Calculated properties

| Crystal | Space group | System | Method | Remark | Volume per atom [A^3/atom] | measured |
|---|---|---|---|---|---|---|
| Ti₅Rh₃ | Im3̄m | - | DFT (PBEsol) | - | 15 | - |
| Ti₃Sn | Pm3̄m | -0.5% uniaxial strain along [111] | HSEsol | - | 17 | - |
| Sr2Sb2O5 | C2/m | - | DFT-LDA | doubtful: it relaxed to a cell whose proportions differ from the given one's by over 8% | 16 | - |
| YCuZn₄ | R3m | - | WC | - | 16 | - |
| Ti₃Pt | Pm3̄n | - | SCAN+rVV10 | - | 16 | volume 15.91 Å³/atom (diffraction) |
| Mg₄ZnO₅ | I4/m | +1.5% biaxial strain in the (100) plane | DFT (PBEsol) | - | 10 | - |
| WCo₂ | Immm | - | PET-OMat-S (machine-learned potential) | - | 12 | - |
| YHBrI | P63mc | at 2 GPa | vdW-DF-cx | - | 22 | - |
| IBrCl2 | P-1 | at 4 GPa | vdW-DF3-opt2 | - | 26 | - |
| AlNbO4 | Cmmm | +1% biaxial strain in the (100) plane | TM | - | 11 | - |
| Mo₃AsP₂ | R32 | - | DFT (PBEsol) | - | 15 | - |
| MgCdSSe | Pmm2 | +0.8% biaxial strain in the (010) plane | r2SCAN meta-GGA | - | 26 | - |
| Mg₄ZnHgO₆ | C2/m | - | PBEsol+D3(BJ) | - | 10 | - |
| L12 AuNi₃ | - | - | r2SCAN+rVV10 | - | 12 | - |
| CaGa₂Si₂ | P6₃/mmc | - | PET-OMAD-S (machine-learned potential) | - | 20 | - |
| TaV₂C₂ | Immm | - | SevenNet-l3i5 (machine-learned potential) | - | 11 | - |
| HgCd₄SeTe₄ | R3m | +1.5% biaxial strain in the (0001) plane | Stillinger-Weber (force field) | - | 33 | - |
| SnSSe | P3̄m1 | - | HSE06+D3(BJ) | - | 23 | - |
| BAl₂P₂Sb | P3m1 | - | PET-MAD-S 1.6 (machine-learned potential) | - | 20 | - |
| TaAgPd | Ama2 | - | HSE06 hybrid DFT | - | 16 | - |
| Ti2FeH2 | I4/mmm | - | PET-OMat-S (machine-learned potential) | - | 10 | - |
| beta-GaSe | - | +0.75% uniaxial strain along [1-100] | DFT-LDA | - | 24 | unstrained GaSe (P63/mmc): volume 24.24 Å³/atom (diffraction) |
| InAl₃Sb₂As₂ | Cm | - | rSCAN | - | 27 | - |
| Ba2YZrO6 | C2/m | -2.4% biaxial strain in the (001) plane | DFT (PBEsol) | - | 15 | - |
| AgAl₂O₃I | Cm | - | HSE12 | - | 16 | - |
| Nb₈AlGaGe₂ | P422 | - | r2SCAN meta-GGA | - | 17 | - |
| CuAl₃ | P2₁/m | - | PET-MAD-S 1.6 (machine-learned potential) | - | 15 | - |
| TaGe₂ | I4/mmm | - | DFT (PBEsol) | - | 16 | TaGe2 (P6222): volume 15.79 Å³/atom (diffraction) |
| ScAl3N4 | Amm2 | at 2 GPa | MACE-MPA-0 (machine-learned potential) | - | 11 | - |
| AlB₂N₃ | I4̄m2 | +1% biaxial strain in the (001) plane | DFT (PBEsol) | - | 7 | - |
| Li₂TlPBr₆ | R3̄ | - | MACE-MPA-0 (machine-learned potential) | - | 31 | - |
| Y₂RhAuAl₄ | Amm2 | - | AM05 | - | 19 | - |